Within HSE06, Ca5MgTe6 [P31m] is found to have a calculated band gap of 2.8 eV.

Within PBEsol, trigonal calcium magnesium phosphide (CaMg₂P₂) [No. 164] is found to have a calculated band gap of 1.3 eV.

monoclinic InGa₃N₃As [No. 8] ((010) plane strained biaxially by +3%, remaining dimensions unchanged) was studied in HISS, where its calculated band gap equals 0.0 eV.

Within r²SCAN, tetragonal Ba₂SrNBi [No. 123] is found to have a calculated band gap of 0.0 eV.

trigonal sodium lithium beryllium antimonide (NaLiBe₂Sb₂) [No. 164] was studied in HSE12, where its calculated band gap equals 1.6 eV.

orthorhombic Ba₄Mg₂PdAuSn₄ [No. 44] was studied in HSE12s, where its calculated band gap equals 0.0 eV.

Zr2Fe2Al [Immm] (+3% uniaxial strain along [100], other dimensions held) was studied in HSE06, where its calculated band gap equals 0.0 eV.

trigonal Hg₂ZnSSe₂ [No. 156] was studied in M06-SX, where its calculated band gap equals 0.5 eV.

LaNi3Cu2 [P6/mmm] (+2.4% biaxial strain in the (0001) plane, other dimensions held) was studied in MS-B86bl, where its calculated band gap equals 0.0 eV. Experimentally, unstrained LaNi3Cu2 (Haucke compound, P6/mmm) has a band gap of 0 eV (a metal, no gap).

Within HSE06, monoclinic intermetallic AgInSn [No. 8] is found to have a calculated band gap of 0.0 eV.

rhombohedral Al₄C₃ [No. 166] (+1.2% [112̄0] uniaxial strain) was studied in TASK, where its calculated band gap equals 1.9 eV. Measurements on unstrained Al4C3 (R-3m) find a band gap of 3.0 eV (approximate value).

tetragonal intermetallic CdZn₂Ga [No. 123] (constrained to the AuZn₂Ga lattice) was studied in HISS, where its calculated band gap equals 0.0 eV.

rhombohedral magnesium oxide (MgO) [No. 160] was studied in HSE06, where its calculated band gap equals 5.2 eV. In the lab, MgO (Fm-3m) shows a band gap of 7.83 eV.

triclinic intermetallic V₂AlZn₂ [No. 1] was studied in WC, where its calculated band gap equals 0.0 eV.

hexagonal molybdenum phosphide (MoP) [No. 187] (applied [0001]–[112̄0] shear of +1.5%) was studied in LDA, where its calculated band gap equals 0.0 eV. Experiment gives unstrained MoP (P-6m2) a band gap of 0 eV (a metal, no gap).

Within r2SCAN+rVV10, orthorhombic intermetallic SrAgIn [No. 44] ((001) plane strained biaxially by -1.5%) is found to have a calculated band gap of 0.0 eV.

Within RS-DDH, orthorhombic lutetium tantalum oxide (LuTaO₄) [No. 36] (constrained to the LaTaO₄ lattice) is found to have a calculated band gap of 5.6 eV.

rhombohedral YGaCO [No. 166] (-1.5% [11̄00] uniaxial strain) was studied in DD-r2SCANH, where its calculated band gap equals 1.7 eV.

Within PBEsol+DMFT, monoclinic Cu₂NiSiO₄ [No. 10] is found to have a calculated band gap of 2.1 eV.

triclinic Hg₂MnZnS₂Se₂ [No. 1] ((001) plane strained biaxially by +3%) was studied in GW (G0W0@r2SCAN), where its calculated band gap equals 1.0 eV.

orthorhombic intermetallic W₃Mo [No. 63] was studied in TPSS, where its calculated band gap equals 0.0 eV.

Within GW (G0W0@r2SCAN), monoclinic Ag₂Al₂S₃O [No. 7] is found to have a calculated band gap of 2.8 eV.

Within optB88-vdW, tetragonal zircon BiVO₄ is found to have a calculated band gap of 2.7 eV.

Within SCAN, hexagonal intermetallic Ru₅Cu₃ [No. 187] is found to have a calculated band gap of 0.0 eV.

cubic sodium strontium arsenide (NaSrAs) [No. 216] (constrained to the NaSrP lattice) was studied in r2SCANh, where its calculated band gap equals 2.4 eV.

Within r²SCAN, Ca2ZnO3 [Immm] is found to have a calculated band gap of 3.4 eV.

orthorhombic cesium gold zinc telluride (CsAuZnTe₂) [No. 67] was studied in r2SCANh, where its calculated band gap equals 2.2 eV.

Within HSEsol, cubic intermetallic Pd₇Sn [No. 225] is found to have a calculated band gap of 0.0 eV.

Within HSE06, tetragonal intermetallic Mg₄RhAu [No. 123] (constrained to the Mg₄RhCu lattice) is found to have a calculated band gap of 0.0 eV.

Within LDA, rhombohedral barium gold antimonide (Ba₂AuSb) [No. 166] is found to have a calculated band gap of 0.6 eV.

Zn4SeS2Te [Cm] (+3.6% uniaxial strain along [100], other dimensions held) was studied in r2SCAN+D4, where its calculated band gap equals 1.0 eV.

hexagonal intermetallic Ba₂CuAu [No. 194] (-0.75% [11̄00] uniaxial strain) was studied in HSE06, where its calculated band gap equals 0.0 eV.